Simulation summary

ordered MoGe0.5Si1.5 in Amm2, In_{Si} center (next to 3 Ge, 5 Mo and 2 Si), 16.7% In-doped
functional: r2SCAN
density of states within about 0.4 eV of the Fermi energy: 0.259 states/eV per atom

(10-10)-oriented 2H-SiC surface in P63mc, 16.0-Å-thick slab passivated with hydrogen
functional: PBEsol
surface energy referenced to the bulk and molecular H2: 0.018 J/m²

ordered Sn0.5Ge0.5O2 in P21/m
functional: PBEsol
formation energy per atom: -1.67 eV/atom

(11-20)-oriented LiGaSe2 surface in R3m, 6.1 Å thin film
functional: PBE
mean distance to the closest neighbouring atom: 2.381 Å
slab thickness d between the centres of the outermost atoms: 4.784 Å
minimum interatomic distance: 2.283 Å

(010)-oriented Ca3MnO4 surface in C2/m, 6.6 Å thin film
functional: PBEsol
electron affinity (EA): 1.77 eV

8H-ZnS in P63mc
functional: PBEsol
theoretical largest spacing between adjacent energy levels near the Fermi level: 1.953 eV
theoretical energy gap between occupied and unoccupied states: 1.953 eV
expt.: band gap = 3.83 eV (8H)

(0001)-oriented corundum-type Ti2O3 surface in R-3c, 9.3 Å thin film
functional: LDA
remark: doubtful: it includes the strain energy of another functional's geometry
surface formation energy: 2.09 J/m²

Ti3CN2 in P-3m1
functional: PBEsol
density of states within about 0.4 eV of the Fermi energy: 0.369 states/eV per atom

Ga3PAs2 in P3m1, (11-20) surface, 7.9 Å film
functional: PBE
IP: 5.11 eV

Lu2Zn17 in R-3m
functional: r2SCAN
ρ: 8.389 g/cm3
mean distance to the closest neighbouring atom: 2.582 Å
a: 8.812 Å
cell length c: 12.90 Å
average distance between Lu and its 19 nearest neighbours: 3.218 Å
expt.: a = 8.922, c = 13.102 Å (diffraction structure determination)

HfSSe in P3m1, nanosheet, thickness of 5 layers
functional: PBE+D3(BJ)
IP: 5.67 eV

Al2SeS in P-6m2, neutral S interstitial, under +1.5% of biaxial strain in the (0001) plane (on the ordered crystal's own axes), 32-atom cell, from the pure elements
functional: PBE+D3(BJ)
energy of formation: -1.05 eV

MnO2, slab model of the (100) surface, approximately 9 Å thick, with S on the outermost O sites
functional: LDA
remark: doubtful
density of states within about 0.2 eV of the Fermi energy: 0.526 states/eV per atom
degree of spin polarisation around EF: 19.61 %

TiMoGe2Si2 in C2
functional: r2SCAN
density of states within about 0.4 eV of the Fermi energy: 0.360 states/eV per atom

(11-20)-oriented CuPt-ordered In0.5Ga0.5Sb surface in R3m, 6.6 Å thin film
functional: PBE
work function φ: 4.55 eV

α-B6O
functional: r2SCAN
a: 5.377 Å
cell length c: 12.28 Å
expt.: a = 5.374, c = 12.331 Å (diffraction)

ordered Ba0.5Sr0.5TiO3 in Fm-3m
functional: SevenNet-0 (machine-learned potential)
remark: doubtful: the cell and its end members may not have kept one structure
ΔH_mix relative to SrTiO3 (I4/mcm) and BaTiO3 (I4/mcm): 8.181 meV atom⁻¹

InSnO3Br in Pmmm, Ga_{Sn} center, 1 in every 4 substituted
functional: PBE
density of states within about 0.4 eV of the Fermi energy: 0.286 states/eV per atom

rock salt SrTe in Fm-3m, Zn_{Sr} center, 1 in every 16 substituted
functional: r2SCAN
a: 6.703 Å
⟨dNN⟩ (dopant site, 6-fold coordination): 3.160 Å
relative change in volume per atom: -0.119 %

ordered Zr0.5Ti0.5N in R-3m, V_{N}^× center, 28-atom simulation cell
functional: PBEsol
density of states within about 0.4 eV of the Fermi energy: 0.396 states/eV per atom

In3GaTeSe3 in Cm
functional: SevenNet-0+D3(BJ) (machine-learned potential)
remark: without LO-TO splitting
highest-frequency Γ mode without LO–TO splitting: 240 cm-1

ordered TaSe1.5S0.5 in P3m1
functional: LDA
density of states within about 0.4 eV of the Fermi energy: 0.475 states/eV per atom

Ti2ZrCN2 in I4mm
functional: PET-OMat-S (machine-learned potential)
remark: without LO-TO splitting
highest-frequency Γ mode without LO–TO splitting: 643 cm-1

NaCuAs in P63/mmc, V_{As}^× center, 24-atom simulation cell, with respect to the elemental phases
functional: PBE+D3(BJ)
energy of formation: 1.90 eV